Zn4MgS5 in Imm2
functional: PBEsol
formation energy per atom: -0.9 eV per atom

lanthanum lutetium oxide(11-20) surface in P3m1, 3.8 Å thick layer
functional: HSE06
calculated energy band gap: 4.1 eV
experiment: LaLuO3 (Pnma): optical gap = 5.6 eV (at an unstated temperature, on a single crystal)

Hf3SrBa2O9 in P2/m
functional: PBEsol
unit cell dimension a: 5.842 Å
b: 4.129 Å
unit-cell edge length c: 9.230 Å

Pb2SnSe3 in I4/mmm
functional: MACE-MPA-0 (machine-learned potential)
formation energy per atom: -0.5 eV per atom

GaAl4B7N12 in P3m1
functional: PET-OMat-S (machine-learned potential)
formation energy per atom: -0.9 eV per atom

In2Co4ZrHfSc2 in Amm2
functional: PBEsol
D(E) averaged from about 0.4 eV below to about 0.4 eV above EF: 0.990 states/eV per atom

Ti2Zn3Ge3 in C2/m
functional: PBEsol
D(E) averaged from about 0.4 eV below to about 0.4 eV above EF: 0.408 states/eV per atom

thorite (thorium silicate), (100) slab, 10.7 Å thick layer
functional: HSE06
E_vac − E_CBM: 2.0 eV

SiV2MoO10 in P-4
functional: vdW-DF-C09
formation energy per atom: -2.4 eV per atom

Na3As-type lithium phosphide(11-20) surface, 6.3 Å thick layer
functional: HSE06@PBE
VBM depth below vacuum: 4.5 eV

NiPtFe2 in Pmmm
functional: PBE
net spin moment: 1.6 Bohr magnetons per atom

Bi4SSe5 in Pm, atomically thin sheet, 1 monolayer
functional: HSE06@PBE
remark: doubtful
E_vac − E_CBM: 4.8 eV

w-boron nitride, carbon-on-nitrogen substitution (CN), 1 in every 36 substituted
functional: PBE
unit cell dimension a: 2.557 Å
unit-cell edge length c: 4.233 Å
average bond length at the dopant site (4 nearest neighbors): 1.583 Å
ΔV_atom/V_atom: 0.397 %

NiFe2 in Immm
functional: r2SCAN
D(E) averaged from about 0.4 eV below to about 0.4 eV above EF: 0.647 states/eV per atom
degree of spin polarisation around EF: -56.33 %
highest spin magnetic moment among all atomic sites: 2.873 μ_B

CdI2-type palladium ditelluride(10-10) surface, 10.6 Å thick layer
functional: PBE
remark: doubtful
D(E) averaged from about 0.2 eV below to about 0.2 eV above EF: 0.324 states/eV per atom

MoWC2(10-10) surface in P-3m1, 7.6 Å thick layer
functional: PBE
mean nearest-neighbor separation: 2.141 Å
film thickness (nucleus to nucleus): 6.246 Å
minimum nearest-neighbour distance: 2.099 Å

HfTi3O8 in P-4m2, neutral O vacancy (site 3 of 4), 48-atom cell
functional: PBEsol
remark: doubtful: the moment doesn't fit the electron count, so bands are partly filled on this k-mesh
calculated largest energy gap near the Fermi level: 2.037 eV
calculated HOMO-LUMO gap: 0.000 eV

SnZrBa2O6 in P4/mmm, neutral interstitial copper (Cu_i), vs. pure elements, 30 atoms/cell
functional: PBE
remark: doubtful: it includes the strain energy of another functional's geometry
defect formation energy: 5.4 eV

Al3GaN4 in R-3m, neutral interstitial oxygen (O_i), 32-atom host supercell
functional: HSE06@PBE
calculated largest energy gap near the Fermi level: 4.303 eV
calculated HOMO-LUMO gap: 4.303 eV
experiment: Al0.75Ga0.25N (alloy, wurtzite, P63mc): band gap = 5.25 eV (film, 300 K, deep-UV photoluminescence)

demicheleite-(I) (BiSI) in Pnma, P substituting for S, 1 in 8
functional: PBE+D3(BJ)
total spin magnetic moment of the cell: 1 μ_B
highest spin magnetic moment among all atomic sites: 0.213 μ_B

Zn4HgS5(11-20) surface in R3m, 7.7 Å thick layer
functional: PBEsol
E_vac − E_CBM: 4.1 eV

VScSr2O6(100) surface in I4/m, 8.3 Å thick layer
functional: PBEsol
E_vac − E_CBM: 4.5 eV

beta-NaFeO2-type magnesium silicon nitride
functional: GLLB-SC
calculated energy band gap: 6.5 eV
experiment: band gap = 5.6 eV (wurtzite-type superstructure, orthorhombic, powder, X-ray absorption and emission spectroscopy)

zinc germanium nitride(10-10) surface in R-3m, 5.1 Å thick layer
functional: r2SCAN
workfunction: 5.5 eV

rutile tin dioxide(001) surface in P42/mnm, 8.0 Å thick layer
functional: HSE06@PBE
calculated lowest direct bandgap: 2.184 eV
experiment: SnO2 (P42/mnm): band gap = 3.7 eV (n-type)

NiPdSi2(001) surface in P21/m, 5.9 Å thick layer
functional: r2SCAN
surface energy per unit area: 1.8 J m⁻²

yttrium iodide in R-3
functional: SevenNet-l3i5+D3(BJ) (machine-learned potential)
formation energy per atom: -1.7 eV per atom
experiment: formation enthalpy = -573.2 kJ/mol

ScYN2 in P4/mmm
functional: PET-OMat-S (machine-learned potential)
remark: without LO-TO splitting
ω_max(Γ): 507 1/cm

Al3Ni3Zr2Hf in Amm2
functional: PBE
remark: doubtful: it includes the strain energy of another functional's geometry
energy relative to the composition-weighted average of ZrNiAl and HfNiAl in their P-62m forms: 0.267 meV/atom

Ge3H, atomically thin sheet
functional: PBE+D2
VBM depth below vacuum: 4.5 eV

Ni9PtFe2(0001) surface in P-3m1, 12.4 Å thick layer
functional: PBE
D(E) averaged from about 0.2 eV below to about 0.2 eV above EF: 1.150 states/eV per atom
degree of spin polarisation around EF: -70.58 %
highest spin magnetic moment among all atomic sites: 3.064 μ_B

hafnium titanate in I41/a
functional: r2SCANh
calculated energy band gap: 4.5 eV
experiment: HfTiO4 (orthorhombic, Pbcn): optical gap = 3.42 eV (film, annealed, indirect allowed transition, XPS Hf:Ti 0.38:0.62, optical absorption)